Calculated properties

NbWMo2Te8 (#6), substitutional selenium impurity at the tellurium site (SeTe) (site 7 of 8), 1 of 32 replaced / rVV10 / substitution energy: -0.37 eV
BaMg5Pt2 (#71), (010) surface, 12.2 Å slab / r²SCAN+SOC / surface energy: 0.77 J/m2
SrMgZn, (001)-cut slab, about 8 Å thick, orientation given in the ordered crystal's axes, with europium in place of the outermost strontium / r²SCAN / net magnetic moment: 2.43 μB/atom
CoCuAl3 (#160) / PBEsol+DMFT / largest lasting moment of a d shell in the paramagnet: 0.419 μB / largest instantaneous moment of a d shell: 1.452 μB
ZrTaS2Te2 (P3m1) / MGGAC / density of states within about 0.4 eV of the Fermi level: 0.445 states/eV per atom
Ti2Nb2In (#12) / PET-OMAD-S (machine-learned potential) (remark: without LO-TO splitting) / highest zone-center phonon frequency: 214 cm-1
Mg4PtPdGe2 (P-6m2) / GGA-PBEsol / formation energy: -0.52 eV/atom
HfTeSe4 (#12), ultrathin sheet, 2-layer / TASK (remark: doubtful) / mean electron effective mass: 0.20 m_e
TiSi2-type RuAl2 / HSE / calculated widest gap near the Fermi level: 0.591 eV / calculated gap between filled and empty levels: 0.591 eV; vs measured: band gap 0.3 eV (polycrystal, 95% dense, Arrhenius fit of resistivity above 500 K)
In3Al4As4Sb3 (#8), neutral indium antisite on the antimony site (InSb) (site 1 of 3), 42-atom supercell / optB86b-vdW (remark: doubtful: the moment doesn't fit the electron count, so bands are partly filled on this k-mesh) / net spin moment of the cell: 1.11 μB / largest spin moment on one atom: 0.140 μB
iron(II) selenate (#31) / GGA-PBEsol (remark: not the ground state) / bulk modulus: 84 GPa
zinc-blende cadmium selenide (#216), substitutional zirconium impurity at the cadmium site (ZrCd), 1 of 16 replaced / r²SCAN / lattice constant a: 6.149 Å / mean distance from the doped site to its 4 nearest neighbours: 2.659 Å / change in volume per atom: 0.780 %
TiNbMo6 (#38), neutral molybdenum vacancy (VMo) (site 4 of 4), 32-atom supercell / OFR2 / density of states within about 0.4 eV of the Fermi level: 0.742 states/eV per atom
strontium metavanadate (#15), (001) surface, 8.4 Å slab / PBEsol+U / calculated band gap: 2.89 eV
tantala (#59), substitutional rhodium impurity at the tantalum site (RhTa), 12.5% Rh doping / PBEsol+DMFT / largest lasting moment of a d shell in the paramagnet: 1.022 μB / largest instantaneous moment of a d shell: 1.644 μB
VTaCSi (#164), substitutional nitrogen impurity at the carbon site (N_C) (next to 6 V), 1 of 8 replaced / r²SCAN / substitution energy: -0.88 eV